CdZn$_{4}$S$_{2}$Se$_{3}$ (Imm2) (-3% biaxial strain in the (100) plane, other dimensions held) was studied in GGA-PBEsol (remark: doubtful: two programs disagree under PBEsol), where its energy relative to the unstrained cell equals 20.75 meV/atom.
Ga8P7Sb (I-42m) (+1.6% biaxial strain in the (001) plane) was studied in HSE06 hybrid DFT, where its calculated band gap equals 1.80 eV.
LaV$_{2}$Si$_{2}$C (P4/mmm) was studied in DFT-LDA, where its density of states within about 0.2 eV of the Fermi level equals 0.623 states/eV per atom.
Within r²SCAN+SOC, TaCu$_{3}$ (Fm$\bar{3}$m) is found to have a formation energy of 0.11 eV per atom.
Within GW (G0W0@HSE06), beta-InSe (P6$_{3}$/mmc) is found to have a calculated band gap of 1.55 eV. Measurements on InSe (P63/mmc) find a band gap of 1.28 eV.
SrPb$_{4}$O$_{5}$ (C2/m) was studied in MACE-MPA-0 (machine-learned potential) (remark: without LO-TO splitting), where its highest zone-center phonon equals 424 cm⁻¹.
Mg$_{3}$Au$_{4}$Ga (P4/mmm) was studied in MACE-MPA-0 (machine-learned potential), where its lowest optical phonon at the zone centre (negative if imaginary) equals 27.73 cm⁻¹.
Within GGA-PBEsol, CoHfF$_{6}$ (R$\bar{3}$) is found to have a calculated band gap of 0.00 eV.
chalcopyrite-type CuPN$_{2}$ was studied in r2SCAN meta-GGA, where its volume equals 9.5 Å³ per atom.
Ca$_{4}$Nb$_{2}$O$_{9}$ (P6$_{3}$/m) was studied in r2SCAN meta-GGA, where its electron effective mass equals 2.04 electron masses.
SrRh$_{2}$SiGe (P4/nmm) was studied in vdW-DF-cx (remark: doubtful), where its density of states within about 0.2 eV of the Fermi level equals 0.554 states/eV per atom.
C$_{4}$H$_{12}$Cl$_{2}$PtS$_{2}$ (P2$_{1}$/c) (at 0.5 GPa) was studied in SCAN (remark: doubtful), where its hole mass (harmonic mean over directions) equals 9.077 m_e.
Within GGA-PBEsol, ZnSe (P6$_{3}$mc) (-2.4% uniaxial strain along [11-20]) (remark: doubtful) is found to have a mean electronic relative permittivity of 7.404 and a long-wavelength refractive index (mean over directions) of 2.721. Experimentally, unstrained ZnSe (F-43m) has a refractive index of 2.41 (infrared). Experimentally, unstrained ZnSe (phase not stated) has an electronic permittivity of 5.9 (optical dielectric constant).
Within PET-OMat-S (machine-learned potential), Rh$_{2}$CuNiAl$_{2}$ (Cmcm) is found to have a highest zone-centre vibration of the computed cell of 400.6 cm⁻¹ and an energy relative to the Fmm2 order of -9.525 meV/atom.
Au2AgSn4 (R-3m) was studied in GGA-PBEsol, where its formation energy equals -0.14 eV per atom.
Within GGA-PBEsol, Ti$_{3}$Ge (Pm$\bar{3}$n) is found to have a volume of 15.5 Å³ per atom.